First-principles data

r2SCAN+D3(BJ) predicts that Au2InGaO4 (space group P-6m2) has a V/N of 13.2 Å³/atom.
MACE-MPA-0 (machine-learned potential) gives rhombohedral GeTe ([1-100] axis strained uniaxially by +0.5%) a V/N of 28.6 Å³/atom. In experiments on unstrained GeTe (Fm-3m), the volume is 26.81 Å³/atom (diffraction).
PET-OMAD-S+D3(BJ) (machine-learned potential) gives Tl2CaO2 (space group R-3m) a V/N of 17.7 Å³/atom.
optPBE-vdW predicts that BiSb3S4Te2 (space group Cm) has a V/N of 28.8 Å³/atom.
GFN1-xTB (tight binding) gives InP (biaxial ε∥ = -1.5%, (110) plane) a V/N of 26.2 Å³/atom. When unstrained InP (F-43m) is measured, the volume is 25.41 Å³/atom (diffraction).
DFT-r2SCAN gives In3N2P (space group P3m1) ([11-20] axis strained uniaxially by +3%) a V/N of 18.8 Å³/atom.
WC predicts that AlSb (biaxial ε∥ = +0.8%, (110) plane) has a V/N of 29.9 Å³/atom. Experimentally, unstrained AlSb (F-43m) has a volume of 28.86 Å³/atom (diffraction).
BEEF-vdW predicts that VNiF6 (space group R-3) (remark: not the ground state) has a V/N of 12.7 Å³/atom.
DFT-r2SCAN gives CuAl (space group Pm-3m) (+1.6% biaxial strain in the (001) plane) a V/N of 12.9 Å³/atom. In experiments on unstrained CuAl (C2/m), the volume is 14.03 Å³/atom (diffraction).
PET-MAD-S 1.6 (machine-learned potential) predicts that In3AlP4 (space group R3m) has a V/N of 24.4 Å³/atom.
DFT-HSE06 predicts that CuCeGe (space group P6_3/mmc) has a V/N of 21.5 Å³/atom. Experimentally, CuCeGe (P63/mmc) has a volume of 21.15 Å³/atom (diffraction).
SOGGA gives LuRb2CsI6 (space group R3) a V/N of 50.9 Å³/atom.
DFT-PBEsol predicts that Al4N2PSb (space group Pm) has a V/N of 16.1 Å³/atom.
DFT-HSE06 gives Ga2NSb (space group Pmc2_1) (at p = 8 GPa) a V/N of 17.3 Å³/atom.
DFT-r2SCAN predicts that Cu2CdBaO4 (space group Cmmm) has a V/N of 15.9 Å³/atom.
DFT-PBEsol predicts that Al3PAsSb (space group Cm) (at 1.5 GPa) has a V/N of 23.5 Å³/atom.
rMS-RPBEl gives ZnAgPt2 (space group Pmm2) a V/N of 15.2 Å³/atom.
DFT (LDA) gives ZnO (biaxial ε∥ = +0.8%, (10-10) plane) a V/N of 11.3 Å³/atom. Experiment gives unstrained ZnO (P63mc) a volume of 11.80 Å³/atom (diffraction).
DFT-PBEsol gives GaInB2N4 (space group I-42m) (biaxial ε∥ = +0.8%, (110) plane) a V/N of 9.2 Å³/atom.
DFT-PBEsol gives BiBa2SbO6 (space group R-3) (biaxial ε∥ = +2%, (0001) plane) a V/N of 15.9 Å³/atom. In the lab, unstrained BiBa2SbO6 (R-3) shows a volume of 15.66 Å³/atom (diffraction).
DFT-r2SCAN predicts that TiIrHgAl (space group F-43m) has a V/N of 16.0 Å³/atom.
DFT-r2SCAN predicts that PbSr4Se5 (space group I4/m) has a V/N of 30.6 Å³/atom.
ωB97X gives ScGe2SbSe5 (space group Cm) a V/N of 28.9 Å³/atom.
SevenNet-0 (machine-learned potential) predicts that GaRbC2O6 (space group R-3) has a V/N of 13.4 Å³/atom.
DFT-HSE06 predicts that ZnCo2Ge2 (space group P-3m1) has a V/N of 13.1 Å³/atom.
DFT-HSE06 predicts that Bi2CeLi3 (space group P-3m1) has a V/N of 23.9 Å³/atom. Experimentally, it has a volume of 23.63 Å³/atom (200 K, diffraction).
DFT-r2SCAN gives Sc2LiCuO4 (space group R-3m) (2 + 2 superlattice) a V/N of 12.7 Å³/atom.
DFT (LDA) gives AuTa4 (space group I4/m) a V/N of 17.2 Å³/atom.
HSE12 gives SrNiAuCd (space group R3m) a V/N of 23.7 Å³/atom.
rev-vdW-DF2 gives AlCuPt2 (space group P4/mmm) a V/N of 13.9 Å³/atom.
CHGNet 0.3.0 (machine-learned potential) gives ordered Hg0.25Mg0.75Te (space group Amm2) a V/N of 34.9 Å³/atom.
mBEEF gives CdZnCa2Ba2S6 (space group Amm2) a V/N of 26.3 Å³/atom.